Calculated properties

When AuAgSn8 in C222 (under biaxial strain of -0.75% in the (001) plane) is calculated with DFT (PBEsol), the volume is 25 Å³/atom.
We ran PET-MAD-S 1.6+D3(BJ) (machine-learned potential) on CdHgS2 in P3m1 (P3m1 chemical order, 33% hetero-pairs) and found that its volume is 25 Å³/atom.
We ran DFT (PBE) on hcp Rh (+2.4% strain applied along the [11-20] axis) and found that its volume is 14 Å³/atom. In the lab, unstrained Rh (Fm-3m) shows a volume of 13.75 Å³/atom (diffraction).
When HfTi2SiO8 in Pmmm is calculated with r2SCAN meta-GGA, the volume is 10 Å³/atom.
When TlGaSeTe in Fmmm is calculated with DFT (PBE), the volume is 30 Å³/atom.
We ran DFT-LDA on Sc4PtZn in C2/m and found that its volume is 19 Å³/atom.
When LaIrGe in I41md is calculated with PET-OMat-S (machine-learned potential), the volume is 23 Å³/atom.
When Nb2O5 in Pmmn is calculated with r2SCAN+rVV10, the volume is 14 Å³/atom. Measurements on Nb2O5 (C2/c) find a volume of 11.91 Å³/atom (diffraction).
We ran r2SCAN+rVV10 on ZnGe2HfO5 in P3m1 and found that its volume is 15 Å³/atom.
When GaAlAs2 in Cm is calculated with MACE-MPA-0 (machine-learned potential), the volume is 24 Å³/atom.
When β-Ga2O3 in C2/m (-1% biaxial strain in the (100) plane) is calculated with PET-OMAD-S (machine-learned potential), the volume is 10 Å³/atom. In the lab, unstrained Ga2O3 (C2/m) shows a volume of 10.44 Å³/atom (273 K, diffraction).
We ran DFT (PBEsol) on O1-LiTiS2 and found that its volume is 15 Å³/atom. Experimentally, it has a volume of 16.03 Å³/atom (diffraction).